{"formula": "Si5C2Sn3", "sg": "Cm", "xc": "BEEF-vdW", "remark": "doubtful: it includes the strain energy of another functional's geometry", "E_f [eV per atom]": 0.38}
{"formula": "tetragonal Fe2 Ga1 In1 Ru4", "sg": "P4/mmm", "xc": "GGA-PBEsol", "E_f [eV per atom]": 0.05}
{"formula": "trigonal Al1 I1 Y1", "sg": "P-3m1", "xc": "vdW-DF2", "atomic volume [Å³/atom]": 32.0}
{"formula": "α-CuGaO2", "xc": "GW (G0W0 from HSE06)", "calculated smallest direct gap [eV]": 4.159, "lab value": "CuGaO2 (Pna21): band gap 1.47 eV (powder, diffuse reflectance absorption edge)"}
{"formula": "monoclinic Cu2 Hg1 Se1 Si1 Te3", "sg": "Cm", "case": "Cm order with 50% unlike pairs", "xc": "PET-MAD-S 1.6 (machine-learned potential)", "atomic volume [Å³/atom]": 27.0}
{"formula": "trigonal Mo1 S6 Sn2", "sg": "P-31m", "xc": "LDA", "remark": "doubtful: it includes the strain energy of another functional's geometry", "E_f [eV per atom]": -0.53}
{"formula": "orthorhombic Al4 Ga1 N1 P4", "sg": "Imm2", "case": "-1% uniaxial strain along [001]", "xc": "HSE06@PBE", "calculated electronic band gap [eV]": 1.35}
{"formula": "monoclinic CH3Cl", "sg": "P21/c", "case": "at 2 GPa", "xc": "HSE06+D3(BJ)", "atomic volume [Å³/atom]": 10.5}
{"formula": "trigonal Mo2 Se2 Ta1 Te4", "sg": "P3m1", "xc": "BEEF-vdW", "atomic volume [Å³/atom]": 26.5}
{"formula": "rhombohedral Be2 Ni1 O6 Pd1", "sg": "R3", "xc": "PET-OMat-S (machine-learned potential)", "elastic tensor component C44 [GPa]": 30.96, "isotropic Poisson ratio (VRH)": 0.229, "polycrystalline longitudinal elastic wave velocity v_l [km/s]": 5.946, "polycrystalline shear wave velocity [km/s]": 3.523, "elastic-constant Debye temperature T_D [K]": 557.3}
{"formula": "tetragonal Ca1 N4 Sr1 Ti2", "sg": "P4mm", "xc": "MACE-MPA-0+D3(BJ) (machine-learned potential)", "atomic volume [Å³/atom]": 13.8}
{"formula": "C8H6N2O2Se4", "sg": "P-1", "case": "+1.6% biaxial strain in the (100) plane", "xc": "N12-SX", "calculated electronic band gap [eV]": 1.33}
{"formula": "tetragonal Mo4 Nb3 W1", "sg": "P4/mmm", "xc": "HSE", "elastic tensor component C33 [GPa]": 452.0, "elastic tensor component C44 [GPa]": 65.31, "isotropic Poisson ratio (VRH)": 0.332, "polycrystalline longitudinal elastic wave velocity v_l [km/s]": 5.929, "polycrystalline shear wave velocity [km/s]": 2.974, "elastic-constant Debye temperature T_D [K]": 392.1}
{"formula": "trigonal Al4 Bi3 In2 P3", "sg": "P3m1", "xc": "r²SCAN", "volumetric mass density [g cm⁻³]": 5.290, "average distance from each atom to its closest neighbor [Å]": 2.523, "unit cell dimension a [Å]": 4.260, "unit cell dimension c [Å]": 21.12, "Bi-site bond length averaged over the 4 nearest neighbours [Å]": 2.745}
{"formula": "Ga5N2PSb2", "sg": "R3m", "case": "at 10 GPa", "xc": "LDA", "density of states within about 0.2 eV of the Fermi energy [states/eV per atom]": 0.258}
{"formula": "SrSbAsO6", "sg": "P312", "xc": "GGA-PBEsol", "bulk modulus K [GPa]": 108}